Computed values

Within PBEsol, AgAuCoSn2 (P3m1, No. 156) (alternating spin-up and spin-down (10-10) planes) is found to have a volume of 18.6 Å³/atom. Cs2TlPO4 (Imm2) was studied in PBEsol, where its volume equals 20.9 Å³/atom. Experimentally, NbZn2 (P63/mmc) has a volume of 15.02 Å³/atom (diffraction). NbZn2 (I4/mmm) was studied in PET-OMat-S (machine-learned potential), where its volume equals 15.7 Å³/atom. Within MACE-MPA-0 (machine-learned potential), KLaO6Ti2 (P4/mmm, No. 123) is found to have a volume of 12.2 Å³/atom. Within r2SCAN, BC2V6 (R-3, No. 148) (+0.5% isotropic strain within the (0001) plane) is found to have a volume of 11.1 Å³/atom. Hf2Ga3Si (Fddd) was studied in PBEsol, where its volume equals 17.2 Å³/atom. Within PET-OMat-S+D3(BJ) (machine-learned potential), Al2In3PSb4 (Cm, No. 8) is found to have a volume of 30.2 Å³/atom. SnHg5Se3TeS2 (Cm) was studied in PBEsol, where its volume equals 23.3 Å³/atom. Within r2SCAN, Al5FeHf (P4/mmm, No. 123) (under 10 GPa pressure) is found to have a volume of 14.8 Å³/atom. Cd5S3Se3Zn (P3m1, No. 156) was studied in PBEsol, where its volume equals 25.5 Å³/atom. Within SOGGA11, Au3In3Ni3Pd (P3m1, No. 156) (-0.8% isotropic strain within the (0001) plane) is found to have a volume of 17.9 Å³/atom. Within PBEsol, Fr2Ni2Br3Cl3 (R-3m) (remark: doubtful) is found to have a volume of 24.4 Å³/atom. In the lab, Sn (I41/amd) shows a volume of 27.06 Å³/atom (298 K, diffraction). Sn (tin) (Pm-3m, No. 221) was studied in vdW-DF3-opt2, where its volume equals 29.0 Å³/atom. Within PBEsol, Rb4PtAs2 (R-3m) (at 3 GPa) is found to have a volume of 33.8 Å³/atom. AlLiNbRh (F-43m, No. 216) was studied in MACE-MPA-0 (machine-learned potential), where its volume equals 14.5 Å³/atom. BiIn2Te (P4/mmm, No. 123) was studied in optB86b-vdW, where its volume equals 30.5 Å³/atom. Ni3Ti2 (Cmcm, No. 63) was studied in PBEsol, where its volume equals 12.4 Å³/atom. Within PBEsol, Sr2TiNbO6 (C2/m) is found to have a volume of 12.3 Å³/atom. Co2FeAl (Fm-3m) (+1.6% biaxial strain in the (110) plane) was studied in PBEsol, where its volume equals 11.4 Å³/atom. Ta6PdPt (Pm-3) (-0.8% uniaxial strain along [111]) was studied in EAM (force field), where its volume equals 18.2 Å³/atom. Within r2SCAN, CsF6Tc (R-3m, No. 166) (+3% isotropic strain within the (0001) plane) (remark: doubtful: two programs disagree under PBEsol) is found to have a volume of 18.6 Å³/atom. Experimentally, CoFe (Pm-3m) has a volume of 11.66 Å³/atom (diffraction). Within PBEsol, CoFe (P-3m1, No. 164) (remark: not the ground state) is found to have a volume of 10.0 Å³/atom. NiPt (Pmmn, No. 59) (under uniaxial strain of -2% in the [001] direction) was studied in PBEsol, where its volume equals 12.9 Å³/atom. In the lab, C22H10Cl4N2 (P-1) at ambient pressure shows a volume of 12.57 Å³/atom (174 K, diffraction). Within rVV10, C22H10Cl4N2 (P-1, No. 2) (under 3 GPa pressure) is found to have a volume of 10.5 Å³/atom.